| Compound | Symmetry | Case | Method | Volume per atom [Å³ per atom] | lab value |
|---|---|---|---|---|---|
| MoWS₂Te₂ | P-6m2 | biaxial ε_∥ = -0.8%, (0001) plane | rVV10 | 22.0 | - |
| AlIn₆As₄Sb₃ | Imm2 | biaxial ε_∥ = +1%, (001) plane | LDA | 29.6 | - |
| ZrHf₂GeO₈ | Cmmm | - | GGA-PBEsol | 11.7 | - |
| TaNaSO₂ | P4/mmm | biaxial ε_∥ = +1%, (110) plane | LDA | 15.1 | - |
| NiPtGeSi | Pmn2₁ | biaxial ε_∥ = +0.75%, (100) plane | MACE-MPA-0 (machine-learned potential) | 14.7 | - |
| AuFe₃ | Pm-3m | - | WC | 13.0 | - |
| ZrHfS₄ | R-3m | at 6 GPa | SevenNet-l3i5 (machine-learned potential) | 17.7 | - |
| rhodplumsite (Pb₂Rh₃S₂) | - | biaxial ε_∥ = -2%, (0001) plane | GGA-PBEsol | 18.1 | - |
| SiSn | Cm | - | MACE-MPA-0+D3(BJ) (machine-learned potential) | 26.4 | - |
| GeSiO4 | Cmmm | - | LDA | 8.4 | - |
| TiO2 | P3121 | - | rigid-ion Morse (force field) | 19.2 | TiO2 (P42/mnm): volume = 10.39 Å³/atom (300 K, diffraction) |
| AlTi₆SiC₄ | P-6m2 | - | r²SCAN+D3(BJ)-ATM | 12.2 | - |